Calculated properties

CaEu<sub>2</sub>La<sub>3</sub>Zn<sub>3</sub>In<sub>3</sub> (space group Imm2) | r²SCAN | electronic density of states near the Fermi level (within about 0.4 eV) 1.275 states/eV per atom | electron spin polarization in an energy window around E<sub>F</sub> 59.34 % | highest spin moment of any atom 6.969 μB | mixing enthalpy with respect to F-43m CaLaZnIn and F-43m EuLaZnIn 1.775 meV/atom
YScAl<sub>2</sub>Ge<sub>2</sub> (space group Pm) | r²SCAN+SOC | electronic density of states near the Fermi level (within about 0.4 eV) 0.298 states/eV per atom | mixing enthalpy with respect to Cmcm ScAlGe and Cmcm YAlGe 17.62 meV/atom
ScTiFe<sub>4</sub> (space group F-43m) | PBEsol+SOC (remark: doubtful) | electronic density of states near the Fermi level (within about 0.4 eV) 0.828 states/eV per atom | highest spin moment of any atom 1.917 μB | largest absolute orbital contribution to an atom's magnetic moment 0.040 μB
fcc Zn | GGA-PBEsol | electronic density of states near the Fermi level (within about 0.4 eV) 0.315 states/eV per atom | isotropically averaged Drude plasma energy 11.69 eV | ρ<sub>0λ</sub> averaged over transport directions 5.823 10⁻¹⁶ Ω m² [experiment: Zn (P63/mmc): plasma energy = 10 eV]
MnGa<sub>4</sub> (space group Im-3m), under 8 GPa | vdW-DF2 | electronic density of states near the Fermi level (within about 0.4 eV) 0.392 states/eV per atom | highest spin moment of any atom 1.267 μB [experiment: MnGa4 (cubic PtHg4 type, Im-3m) at ambient pressure: ordered moment = 0.8 μB (for Mn, 1.5 K, neutron powder diffraction)]
Mn<sub>2</sub>Fe<sub>2</sub>InGa<sub>3</sub> (space group Fmmm) | GGA-PBEsol (remark: not the ground state) | electronic density of states near the Fermi level (within about 0.4 eV) 0.756 states/eV per atom | electron spin polarization in an energy window around E<sub>F</sub> -50.43 % | Hill-averaged shear modulus G<sub>H</sub> 66.01 GPa | modulus of elasticity (Hill average) 171.3 GPa | highest Gamma-point phonon wavenumber of the calculated cell 298.1 cm-1 | highest spin moment of any atom 2.605 μB
BaGaSi (space group P4/nmm) | r²SCAN+D3(BJ) | electronic density of states near the Fermi level (within about 0.4 eV) 0.408 states/eV per atom
La<sub>3</sub>LuCu<sub>4</sub>O<sub>4</sub> (space group I4mm) | AM05 | electronic density of states near the Fermi level (within about 0.4 eV) 0.221 states/eV per atom
Hf<sub>2</sub>ZrTi<sub>3</sub>Nb<sub>3</sub>Pd<sub>3</sub> (space group Cmm2) | GGA-PBEsol | electronic density of states near the Fermi level (within about 0.4 eV) 0.945 states/eV per atom | Hill-averaged shear modulus G<sub>H</sub> 54.25 GPa | modulus of elasticity (Hill average) 145.5 GPa | highest Gamma-point phonon wavenumber of the calculated cell 253.0 cm-1 | mixing enthalpy with respect to P4mm HfTiNbPd and P4mm ZrTiNbPd 0.177 meV/atom | ν<sub>VRH</sub> 0.341
Hf<sub>8</sub>Ir<sub>2</sub>AgAu (space group I4/mmm) | BLYP | electronic density of states near the Fermi level (within about 0.4 eV) 0.602 states/eV per atom
Sn3Si2Ge2C3 (space group Cm) | HSE | electronic density of states near the Fermi level (within about 0.4 eV) 0.143 states/eV per atom
VRhPtZn (space group I-4m2) | HSE | electronic density of states near the Fermi level (within about 0.4 eV) 0.302 states/eV per atom | electron spin polarization in an energy window around E<sub>F</sub> 13.65 % | highest spin moment of any atom 1.494 μB